Ba-Au-Bi compound Ba2AuBi4 (space group Amm2)
functional: DFT-PBE
computed energy band gap: 0.00 eV

thallium(I) borohydride (space group Cmcm)
functional: hybrid DFT (HSE06)
computed min. direct gap: 4.29 eV

Hf-Rh compound Hf2Rh (space group I4/mcm)
functional: r²SCAN+rVV10
enthalpy of formation: -0.60 eV atom⁻¹
measured: Hf2Rh (Fd-3m): formation enthalpy -201 kJ/mol (give or take 0.016)

LiZn2BO4 (space group Pmc21)
functional: the Bethe-Salpeter equation (on r²SCAN's bands)
BSE binding energy of the lowest singlet exciton: 0.446 eV
energy of the first bright exciton relative to the lowest singlet exciton: 0.000 meV
splitting between the lowest singlet and the first non-dark singlet: 0.000 meV
total oscillator strength of the lowest bright exciton: 0.56 per nm³
oscillator strength f of the lowest-energy bright exciton, maximized over light polarization: 1.7 per nm³

TiCrRu2As2 (space group R3m)
functional: hybrid DFT (HSE06)
computed min. direct gap: 1.29 eV

magnesium tantalum carbide MgTa3C4 (space group Pm-3m)
functional: linear response in r²SCAN
e-ph coupling parameter λ from the r²SCAN meta-GGA: 0.68

Ga3PTe3 (space group C2221)
functional: DFT (r2SCAN)
net magnetization: 0.00 μ_B/atom

BaHgTeSe (space group Cmc21)
functional: r²SCAN with independent particles and vdW-DF-cx's gap
IPA optical dielectric constant: 9.93
polarization anisotropy of the absorption onset: 0.44 eV

scandium rhenium boride ScReB2 (space group Pnma)
functional: r²SCAN, at 300 K with vibrations
equilibrium volume at room temperature (r2SCAN + phonons): 11.55 Å³/atom

half-Heusler TiIrSb
functional: r²SCAN with spin-orbit coupling
energy separation between the valence-band maximum and the split-off band in r2SCAN: 0.509 eV
VBM spin splitting (r2SCAN): 0.000 meV
CBM spin splitting (r2SCAN): 0.000 meV
CBM Rashba splitting parameter calculated with r²SCAN: 0.01 eV Å
ΔE_valley (VBM, r2SCAN): 0.000 meV

lutetium protactinium oxide LuPaO4 (space group P4/mmm)
functional: DD-r²SCANH with spin-orbit coupling
minimum direct energy gap less the fundamental gap with the dielectric-dependent hybrid DD-r²SCANH: 0.25 eV

TeCl (space group C2/m)
functional: hybrid DFT (HSE06)
computed min. direct gap: 1.64 eV

Sn2TeBr2 (space group R-3m)
functional: rev-vdW-DF2
theoretical density: 5.20 g/cm³
energy relative to competing phases: 37 meV per atom

yttrium molybdenum ruthenium boride Y2MoRuB4 (space group Pmn21)
functional: DFT-PBE
volume per atom: 12.9 Å³/atom

HgReO4 (space group P-1)
functional: DFT (r2SCAN)
net magnetization: 0.00 μ_B/atom

SbI2F6 (space group Fmmm)
functional: DFT (r2SCAN)
spectral width of the transparent region above the lowest plasmon frequency: 2.59 eV
width of the energy window where the principal components of Re ε differ in sign: 3.88 eV
chroma C*: 3
L*: 67
colour coordinate a*: 1
b* (yellowness/blueness): 2

CaSnF6 (space group R-3)
functional: G0W0 with spin-orbit coupling
computed energy band gap: 10.66 eV

strontium gallium silicide SrGaSi (space group P-6m2)
functional: r²SCAN+rVV10, for the best-conducting or the mean polarisation
photon energy at which the interband ε_2 reaches 1 for the best-conducting or the mean polarization: 0.78 eV
lowest plasmon resonance energy (max-conductivity or avg. polarization): 12.87 eV

Li-Pd-Ga compound Li3PdGa (space group R3m), wavelength: 633, thickness: 10
functional: PBEsol, from the optical spectrum
Drude plasma frequency: 5.64 eV

sodium hydroxide (space group P4/nmm)
functional: rev-vdW-DF2
theoretical density: 2.01 g/cm³
energy relative to competing phases: 25 meV per atom
measured: NaOH (Cmcm): density 2.03 g/cm³

SBr3Cl (space group Pc)
functional: r²SCAN+rVV10
enthalpy of formation: -0.07 eV atom⁻¹

RbLuO2 (space group I-42d)
functional: DFT (r2SCAN)
theoretical density: 5.82 g/cm³
energy relative to competing phases: 111 meV per atom
cohesive energy per atom: 5.53 eV atom⁻¹
measured: RbLuO2 (R-3m): density 7.6 g/cm³

orthorhombic cesium molybdate, temperature: 300
functional: Boltzmann equation in r²SCAN
average frequency-normalised phonon linewidth at room temperature (Boltzmann transport, r2SCAN): 66.9 %

lithium barium bromide LiBaBr3 (space group Ama2)
functional: r²SCAN+rVV10
energy relative to competing phases: 21 meV per atom